DFT results

calcium diantimonide [P21/m]; DFT-PBE; volume: 29 Å³/atom
Zr4CAs4 [I4/mmm]; DFT-PBEsol; volume: 26 Å³/atom
AgAu11In2Sn2 [I4/mmm]; PET-MAD-S 1.6 (machine-learned potential); volume: 19 Å³/atom
alpha-tantalum; EAM (force field); volume: 18 Å³/atom; vs lab value: volume = 18.06 Å³/atom (diffraction)
CaMgF4 [P4/mmm]; vdW-DF-cx; volume: 12 Å³/atom
In4PAs3 [Pm]; DFT-r2SCAN; volume: 28 Å³/atom
IrRu3Rh6Ni2Al12 [Fmm2]; DFT-PBE; volume: 13 Å³/atom
LiLaTiO4 [P4/nmm]; DFT-PBE; volume: 13 Å³/atom; vs lab value: volume = 12.28 Å³/atom (diffraction)
ScAlN2 [P4/mmm]; DFT-PBE; volume: 10 Å³/atom
scandium niobate [Cmc21]; MACE-MPA-0 (machine-learned potential); volume: 13 Å³/atom
rock-salt hafnium carbide [Fm-3m]; PET-OMat-S (machine-learned potential); volume: 13 Å³/atom
In2Sb2Se3Te3 [Cm]; PET-MAD-S 1.6+D3(BJ) (machine-learned potential); volume: 29 Å³/atom
InGaO3 [R-3]; DFT-PBEsol; volume: 11 Å³/atom; vs lab value: InGaO3 (P63/mmc): volume = 11.42 Å³/atom (diffraction)
Co2NiSi6 [P-3m1]; MACE-MPA-0 (machine-learned potential); volume: 13 Å³/atom
Hf3ZrTe4SSe3 [Cm]; PBE+D3(BJ); volume: 26 Å³/atom
SnGeS4 [I41/a]; PET-OMat-S+D3(BJ) (machine-learned potential); volume: 24 Å³/atom